[DFT-PBE] 4H-carborundum (#186), (10-10) face, 5.4 Å film, hydrogen-capped: valence band maximum below the vacuum level = 5.11 eV
[DFT (LDA)] wurtzite zinc telluride, (11-20) face, 4.2 Å film: CBM depth below vacuum = 3.12 eV [experiment: ZnTe (cubic, F-43m): electron affinity 3.5 eV]
[MACE-MPA-0+D3(BJ) (machine-learned potential)] magnesium mercury zinc telluride (MgHgZnTe₃) (#156), neutral Hg vacancy defect (VHg), 24-atom cell, from the pure elements: defect formation enthalpy ΔHf = 0.88 eV
[DFT (LDA)] Al2PSb (Cm), (010) surface, 10.4 Å film: CBM depth below vacuum = 4.54 eV
[DFT (LDA)] TaGe₂ (tantalum digermanide) (#180) (remark: doubtful: it includes the strain energy of another functional's geometry): E_f = -0.32 eV per atom
[DFT-r2SCAN] In₅PAs₄ (#8): cell length a = 14.23 Å, b = 4.294 Å, unit cell dimension c = 10.51 Å, lattice parameter β (conventional cell) = 119.5 degrees
[vdW-DF-cx] C14 Laves phase Li₂Ca (#194), (10-10) face, 10.6 Å film (remark: doubtful: it includes the strain energy of another functional's geometry): E_surf = 0.70 J m⁻²
[PET-OMat-S (machine-learned potential)] SnGe₂N₄ (#74): bulk modulus K = 184 GPa
[DFT-r2SCAN] GeSb₂Te₄ (GST-124) (#160), 2D sheet, 2 layers (remark: doubtful): CBM depth below vacuum = 5.08 eV
[HSE06@PBE] MoSSe (#186), 2D sheet, 2 layers (remark: doubtful): CBM depth below vacuum = 4.63 eV
[r2SCAN+rVV10] CuSe₂ (copper diselenide) (#58), (100) face, 10.0 Å film: calculated VBM–CBM gap = 0.00 eV [experiment: bulk CuSe2 (Pa-3): band gap 0 eV (a metal, no gap)]
[HSE06@PBE] MoSeTe (#164), 2D sheet, 2 layers: calculated VBM–CBM gap = 1.55 eV